DFT results

[r²SCAN] CsRb₂BiO₄ (space group #31): cell volume per atom = 24.3 Å^3/atom
[HSE] LiNbO3-type LiOsO3 (space group R3c): calculated minimum vertical gap between the valence and conduction bands = 2.00 eV
[r²SCAN] LiTaOF4 (space group P1): density = 5.02 g/cm3, formation energy with respect to competing phases = 19 meV atom⁻¹, energy of cohesion = 5.65 eV atom⁻¹
[r2SCAN+rVV10] barium tellurite (BaTeO₃) (space group #11): total (electronic + ionic) dielectric constant = 11.8 [lab value: BaTeO3 (phase not stated): static permittivity = 10 (ceramic, microwave frequency)]
[scattering in proportion to the density of states in r2SCAN] Li₂TbTl (space group #225), temperature: 300: Seebeck coefficient S at 300 K and zero doping for a scattering rate proportional to the density of states = 13 uV/K
[r²SCAN] Li3H2F (space group Cmc21): cell volume per atom = 9.8 Å^3/atom
[r2SCAN+rVV10] Sr₂Y₅As₅ (space group #139): net magnetic moment μ = 0.07 μB per atom
[r2SCAN+rVV10] ZrSnCl₂ (space group #164): formation energy from the elements = -1.42 eV atom⁻¹
[HSE] indium monosulfide (InS) (space group #84): net magnetic moment μ = 0.00 μB per atom
[r2SCAN, of the electrons alone, at long wavelengths] bismuth oxyiodate (BiO(IO₃)) (space group #29): refractive index anisotropy (Δn) = 0.119, index of refraction = 2.298
[rev-vdW-DF2] hexagonal Y2O2S (space group P-3m1): cell volume per atom = 16.3 Å^3/atom
[anisotropic Eliashberg theory in PBEsol] Y2H5 (space group P4/mmm): critical temperature within the anisotropic Migdal–Eliashberg formalism = 0.5 K
[GGA-PBE] Pb2Bi2O4S (space group C2/m): density = 8.28 g/cm3, formation energy with respect to competing phases = 26 meV atom⁻¹, energy of cohesion = 3.95 eV atom⁻¹
[GGA-PBEsol] double perovskite Ba₂YSbO₆, window: 700 1400: frequency of the highest optical mode at q = 0 neglecting LO–TO splitting = 749 1/cm
[vdW-DF3-opt2] K3As (space group P63/mmc): cell volume per atom = 36.4 Å^3/atom [lab value: volume = 36.99 Å³/atom (diffraction)]
[r2SCAN+rVV10] Ti₅ZnBi₃ (space group #193): net magnetic moment μ = 0.00 μB per atom